DFT results

VTi₃Si₄ (Pmmm), (001) in-plane biaxial strain of +1% by r²SCAN -> volume per atom 14 Å³/atom
t-BaSnF₄, (001) in-plane biaxial strain of -1.6% by PBE+D3(BJ) -> volume per atom 17 Å³/atom
Ti₂HfCN₂ (P3m1), (0001) in-plane biaxial strain of +1% by GGA-PBE -> volume per atom 11 Å³/atom
Cd₃Zn₃S₅Se (P3m1) by LDA -> volume per atom 22 Å³/atom
TaVS5 (I4mm), at 6 GPa by PET-OMat-S (machine-learned potential) -> volume per atom 27 Å³/atom
Cr3Si-type Nb₃Pt, at a pressure of 4 GPa by GGA-PBEsol -> volume per atom 17 Å³/atom; vs lab value: Nb3Pt (Pm-3n) at ambient pressure: volume 16.96 Å³/atom (diffraction)
HfO₂ (P4₂/nmc), at a pressure of 4 GPa by GGA-PBE -> volume per atom 11 Å³/atom; vs lab value: HfO2 (P21/c) at ambient pressure: volume 11.53 Å³/atom (diffraction)
Ga₂Al₂N₃As (Pm) by PET-MAD-S 1.6 (machine-learned potential) -> volume per atom 13 Å³/atom
TaOsHgZn (P4mm), at a pressure of 8 GPa by GGA-PBEsol -> volume per atom 16 Å³/atom
ordered Ga₀.₆Al₀.₄N (I4̄m2), uniaxial [001] strain of +1% by GGA-PBE -> volume per atom 11 Å³/atom
Ba₂HgH₆ (I4/mmm) by LDA -> volume per atom 14 Å³/atom
SnIn₂ZrO₆ (R32) by MACE-MPA-0 (machine-learned potential) -> volume per atom 14 Å³/atom
TaTiSi₄ (F222) by GGA-PBE -> volume per atom 14 Å³/atom
GeSiCSn (P3m1) by GGA-PBE -> volume per atom 19 Å³/atom
LiMg2Cd3O8 (R3m) by SevenNet-0 (machine-learned potential) -> volume per atom 13 Å³/atom
GeBi₂Te₄ (R3̄m) by r²SCAN+rVV10 -> volume per atom 33 Å³/atom; vs lab value: volume 29.61 Å³/atom (diffraction)